{"formula": "cubic Li3Bi", "sg": "Fm-3m", "xc": "rVV10", "atomic volume [A^3/atom]": 19}
{"formula": "AgNd2LiSb4", "sg": "P-4m2", "xc": "PET-OMat-S (machine-learned potential)", "atomic volume [A^3/atom]": 26}
{"formula": "forsterite (Mg2SiO4)", "case": "uniaxial [100] strain of -4.5%", "xc": "PET-OMat-S (machine-learned potential)", "atomic volume [A^3/atom]": 10, "experiment": "unstrained Mg2SiO4 (Pnma): volume = 10.37 Å³/atom (295 K, diffraction)"}
{"formula": "Na2TaNbO6", "sg": "R3", "xc": "SevenNet-0 (machine-learned potential)", "atomic volume [A^3/atom]": 12}
{"formula": "ordered Ba0.5Sr0.5NbO3", "sg": "P4/mmm", "xc": "PBEsol", "atomic volume [A^3/atom]": 13}
{"formula": "CoIrRuTa", "sg": "Pmmm", "case": "P = 7.5 GPa", "xc": "r2SCAN", "atomic volume [A^3/atom]": 13}
{"formula": "InAgSr2O4", "sg": "P4/mmm", "xc": "PBE", "atomic volume [A^3/atom]": 18}
{"formula": "Al2MnO4 spinel", "xc": "PET-OMat-S (machine-learned potential)", "atomic volume [A^3/atom]": 10}
{"formula": "AsAl2BN4", "sg": "Cm", "case": "at 4 GPa", "xc": "PBEsol", "atomic volume [A^3/atom]": 9}
{"formula": "Ti3Mg2O8", "sg": "P6_3mc", "case": "uniaxial [0001] strain of -1.5%", "xc": "rigid-ion Morse (force field)", "atomic volume [A^3/atom]": 11}
{"formula": "AlCo2CuO4", "sg": "C2/m", "case": "(001) plane strained biaxially by +1%", "xc": "PET-OMat-S (machine-learned potential)", "atomic volume [A^3/atom]": 10}
{"formula": "Bi6PbTe10", "sg": "R-3m", "xc": "LDA", "atomic volume [A^3/atom]": 33, "experiment": "volume = 33.75 Å³/atom (diffraction)"}
{"formula": "Al3In3P3Sb2As", "sg": "Aem2", "xc": "PBE", "atomic volume [A^3/atom]": 27}
{"formula": "ordered Cd0.5Zn0.5S0.5Se0.5", "sg": "P3m1", "case": "(0001) plane strained biaxially by -2.4%", "xc": "PBE+D3(BJ)", "atomic volume [A^3/atom]": 23}
{"formula": "AgRbCl2", "sg": "P-3m1", "xc": "PBE", "atomic volume [A^3/atom]": 28}
{"formula": "AlCd3", "sg": "P-6m2", "xc": "PBE", "atomic volume [A^3/atom]": 21}
{"formula": "AlFeTb", "sg": "Amm2", "xc": "PBE", "atomic volume [A^3/atom]": 18}
{"formula": "Fe10Mo2Sm", "sg": "Immm", "xc": "PBE", "atomic volume [A^3/atom]": 13}
{"formula": "Al2CuCo2", "sg": "R-3m", "case": "(0001) plane strained biaxially by -1.2%", "xc": "PBE", "atomic volume [A^3/atom]": 13}
{"formula": "B2 ScAl", "sg": "Pm-3m", "xc": "PBE", "atomic volume [A^3/atom]": 19}
{"formula": "Al2Ga4ScYN8", "sg": "I-4m2", "xc": "PET-OMAD-S (machine-learned potential)", "atomic volume [A^3/atom]": 12}
{"formula": "NiMoP", "sg": "P-62m", "xc": "PBE", "atomic volume [A^3/atom]": 12, "experiment": "volume = 12.24 Å³/atom (diffraction)"}
{"formula": "Zr2LaKO6", "sg": "P4/mmm", "xc": "r2SCAN", "atomic volume [A^3/atom]": 14}
{"formula": "ordered In0.5Ga0.5YN2", "sg": "I-4", "case": "P = 10 GPa", "xc": "PBEsol", "atomic volume [A^3/atom]": 14}